MnNiAgGe (F$\bar{4}$3m) | GGA-PBEsol | volume per atom: 13.9 Å^3/atom
YRh$_3$C (Pm$\bar{3}$m) | GGA-PBEsol | calculated VBM–CBM gap: 0.00 eV
alpha′-CoFe | GGA-PBEsol | electronic density of states near the Fermi level (within about 0.2 eV): 0.824 states/eV per atom | spin polarization ratio near the Fermi energy: -61.28 % | maximum site-projected spin moment: 2.723 μ_B; vs lab value: ordered moment 2.9 μB (for Fe, ordered alloy, neutron diffraction and magnetometer)
Sr$_2$BiTaO$_6$ (P4/mmm) | r2SCAN meta-GGA (remark: doubtful) | electronic density of states near the Fermi level (within about 0.2 eV): 0.097 states/eV per atom
cubic strontium stannate, at the lattice parameters of BaSnO$_3$ | GGA-PBE (remark: doubtful) | hole effective mass m$_h$* harmonically averaged over directions: 1.047 mₑ
manganese(II) selenide (R$\bar{3}$m), 4 GPa | GGA-PBE | volume per atom: 18.6 Å^3/atom; vs lab value: MnSe (P63mc) at ambient pressure: volume 24.70 Å³/atom (diffraction)
AuCuO (Cmme) | GW (G₀W₀@PBE) (remark: doubtful: the step to a band edge, which was taken from another method's bands, may not hold here) | calculated VBM–CBM gap: 0.34 eV
SrNi$_5$P$_3$ (Cmcm) | GGA-PBE | maximum site-projected spin moment: 0.000 μ_B
wurtzstannite copper cadmium germanium sulfide | GGA-PBEsol | volume per atom: 19.5 Å^3/atom; vs lab value: volume 19.85 Å³/atom (diffraction)
V$_2$HfCN$_2$ (P3m1) | PET-OMAD-S (machine-learned potential) (remark: without LO-TO splitting) | highest optical phonon frequency at Γ: 681 cm⁻¹
Ge2Sc2S5, sheet | WC | EA: 5.13 eV
tungsten phosphide (P$\bar{6}$m2), +2% [11$\bar{2}$0] uniaxial strain | r2SCAN meta-GGA | electronic density of states near the Fermi level (within about 0.2 eV): 0.390 states/eV per atom | average v$_F$: 6.648 10⁵ m/s
Mo$_3$S$_4$Se$_2$, two-dimensional structure | r2SCAN meta-GGA (remark: doubtful) | ionisation energy: 6.19 eV
TiIrO3 (R3c), at 5 GPa | GGA-PBEsol | volume per atom: 10.3 Å^3/atom
sodium silicide (C2/c) | PBE+D3(BJ) | calculated VBM–CBM gap: 1.15 eV
pyrophanite (manganese(II) titanate), at the lattice parameters of ZnTiO$_3$ | r2SCAN meta-GGA | maximum site-projected spin moment: 4.419 μ_B; vs lab value: unstrained MnTiO3 (trigonal, R-3): ordered moment 4.55 μB (for Mn, 4.2 K)